The point defect Ga(Cd) (next to 1 Se and 5 Te) in ordered CdSe0.5Te0.5 (P4/nmm) (doped with 25% gallium) was studied in r2SCAN+rVV10, where its near-Fermi-level density of states (DOS, window half-width ≈ 0.4 eV) equals 0.143 states/eV per atom.

The point defect V(Fe)^× in AlPd6Fe (P4/mmm) (simulation box of 32 atoms) was studied in GGA-PBEsol, where its near-Fermi-level density of states (DOS, window half-width ≈ 0.4 eV) equals 0.867 states/eV per atom, its spin polarization near E_F equals -6.98 %, its total magnetic moment per cell equals 12.06 μ_B and its maximum spin magnetic moment on a single atom equals 3.286 μ_B.

Within GGA-PBEsol, the point defect Re(W) in WAs2 (C2/m) (on 1 of 12 sublattice sites) is found to have a substitution energy E_sub of 0.38 eV.

Within HISS, the point defect V(Ta)^× (next to 5 Pd and 9 Ta) in Pd2Ta3 (I4/mmm) (simulation box of 25 atoms) is found to have a near-Fermi-level density of states (DOS, window half-width ≈ 0.4 eV) of 0.567 states/eV per atom.

Al2Ga6P2SiSb5 (P1) (pair in the close arrangement) was studied in r2SCAN meta-GGA (remark: doubtful: the reference from which the result counts may be unsound), where its pairwise interaction energy ΔE_int (positive = repulsive) equals 0.185 eV.

Within r2SCAN meta-GGA, BiFeBa2O6 (Fm-3m) (remark: not the ground state) is found to have a near-Fermi-level density of states (DOS, window half-width ≈ 0.2 eV) of 0.086 states/eV per atom, a spin polarization near E_F of 56.40 % and a maximum spin magnetic moment on a single atom of 2.833 μ_B.

Cu2SiSeTe2 (Cmc21) was studied in r2SCAN meta-GGA, where its m_e* equals 0.44 m_0.

Within EAM (force field), a (110)-oriented surface of Cu2AgAu (Pmmm) (8.8 Å thick film) is found to have a γ_surf of 1.19 J m⁻².

A (010)-oriented surface of CoV5 (Cmmm) (18.3 Å thick film) was studied in DFT-LDA, where its near-Fermi-level density of states (DOS, window half-width ≈ 0.2 eV) equals 1.233 states/eV per atom.

Within SOGGA, V2Nb4CN5 (P3m1) is found to have a near-Fermi-level density of states (DOS, window half-width ≈ 0.4 eV) of 0.364 states/eV per atom.

braggite (Pt3PdS4) was studied in r2SCAN meta-GGA, where its a equals 6.442 Å and its lattice parameter c equals 6.616 Å.

The point defect V(S)^× (site 1 of 3) in Zn7S5Se2 (Imm2) (supercell size: 28 atoms, reference: pure elements) was studied in r2SCAN+D3(BJ)-ATM, where its energy of formation equals 4.17 eV.

Ag substituting for Zr in Al4Zr2C5 (R-3m) (1 in 6) was studied in HSE06 hybrid DFT, where its near-Fermi-level density of states (DOS, window half-width ≈ 0.4 eV) equals 0.211 states/eV per atom.

Pb substituting for Sn in Sn2Ge3Si3 (Amm2) (1 in 8) was studied in HSE06 hybrid DFT, where its calculated widest band gap in the vicinity of the Fermi level equals 0.373 eV and its calculated occupied-unoccupied gap equals 0.373 eV.

SrIrRhO6 (P312) was studied in r2SCAN meta-GGA, where its near-Fermi-level density of states (DOS, window half-width ≈ 0.4 eV) equals 0.534 states/eV per atom, its spin polarization near E_F equals 24.06 %, its maximum spin magnetic moment on a single atom equals 1.000 μ_B and its excess enthalpy over a mechanical mixture of P-31m SrIr2O6 and P-31m SrRh2O6 equals -21.38 meV/atom.

Within GGA-PBEsol, the point defect V(Au)^× (site 3 of 3) in Au5Hf3 (P4/mmm) (32-atom host supercell, Au-rich regime) is found to have an energy of formation of 1.74 eV.

YPt3As (I4mm) was studied in MS-B86bl, where its near-Fermi-level density of states (DOS, window half-width ≈ 0.2 eV) equals 0.389 states/eV per atom.

The point defect Rh(Si) in zircon (ZrSiO4) (doped with 25% rhodium) was studied in HSE06 hybrid DFT, where its calculated widest band gap in the vicinity of the Fermi level equals 2.291 eV, its calculated occupied-unoccupied gap equals 2.291 eV, its total magnetic moment per cell equals 1 μ_B and its maximum spin magnetic moment on a single atom equals 0.526 μ_B. Experimentally, undoped ZrSiO4 (I41/amd) has a band gap of 7.1 eV (estimate from synchrotron-excited luminescence spectra).

Vanadium incorporated on the Bi sublattice in TaBiBa2O6 (C2/m) (on 1 of 4 sublattice sites) was studied in HSE06 hybrid DFT, where its calculated widest band gap in the vicinity of the Fermi level equals 2.717 eV, its calculated occupied-unoccupied gap equals 2.717 eV, its total magnetic moment per cell equals 2 μ_B and its maximum spin magnetic moment on a single atom equals 1.637 μ_B. Experimentally, TaBiBa2O6 (R-3) has a band gap of 3.2 eV (film, 40 nm, optical absorption).

Within MACE-MPA-0 (machine-learned potential), a (110)-oriented surface of Ir4La8Ba (C2/m) (4.1 Å thick film) is found to have a γ_surf of 0.66 J m⁻².

GaIn8 (I4/mmm) was studied in GGA-PBEsol, where its volume per atom equals 24.8 Å³ per atom.

Within r2SCAN+SOC, Cu6ZnGa (P-6m2) is found to have a near-Fermi-level density of states (DOS, window half-width ≈ 0.4 eV) of 0.281 states/eV per atom.

Rh5Cr (P-62m) was studied in GGA-PBEsol, where its C33 equals 552.0 GPa, its C44 equals 99.76 GPa, its Poisson's ratio ν_H in the Hill approximation equals 0.307, its v_L (polycrystal) equals 6.290 km/s, its shear sound speed (polycrystalline) equals 3.319 km/s and its θ_D from the mean sound velocity equals 468.2 K.

Within HSE06 hybrid DFT, a thin (100)-oriented layer of Fe4NbB2 (approximately 8 Å thick, indexed in the ordered unit cell, with Ru on the outermost Fe sites) is found to have a calculated band-gap energy of 0.00 eV.